Calculated properties

Ni$_2$Cu$_3$La$_2$O$_8$ (I4/mmm, #139) by r²SCAN => V/N 11.4 Å³/atom
K$_6$MoO$_7$SF$_4$ (P3m1, #156) by r²SCAN => V/N 17.1 Å³/atom
LiNbO3-type ScFeO$_3$ (R3c, #161) by r2SCAN+U => V/N 10.9 Å³/atom
CuAu-I-type PdMn by r²SCAN => V/N 14.7 Å³/atom [measured: volume 14.84 Å³/atom (diffraction)]
Al$_6$Ni$_2$Co$_3$Mn$_4$ (I4/mmm, #139) by r²SCAN => V/N 12.3 Å³/atom
FeBaON (P2$_1$, #4) by r²SCAN => V/N 16.6 Å³/atom
rhombohedral iron trifluoride (R$\bar{3}$c, #167) by r2SCAN+U => V/N 12.8 Å³/atom [measured: volume 12.98 Å³/atom (diffraction)]
cubic perovskite lanthanum aluminum oxide by r²SCAN => V/N 10.9 Å³/atom [measured: volume 11.08 Å³/atom (diffraction)]
HoSF (P4/nmm, #129) by r²SCAN => V/N 15.9 Å³/atom [measured: volume 16.11 Å³/atom (diffraction)]
Sr2B2O5 (P4/nbm) by r²SCAN => V/N 11.9 Å³/atom [measured: Sr2B2O5 (P21/c): volume 13.66 Å³/atom (295 K, diffraction)]
Co2TiSi (Fm-3m) by r²SCAN => V/N 11.7 Å³/atom
Mn4NCl5 (C2/c) by r2SCAN+U => V/N 19.7 Å³/atom
Heusler SnMnNi$_2$ by r²SCAN => V/N 13.6 Å³/atom [measured: volume 13.91 Å³/atom (diffraction)]
MnMoP (Pnma, #62) by r²SCAN => V/N 12.7 Å³/atom
CoRbO$_2$ (I$\bar{4}$2d, #122) by r²SCAN => V/N 15.9 Å³/atom
Ba2(BO3)I (P-421m) by GGA-PBE => V/N 25.6 Å³/atom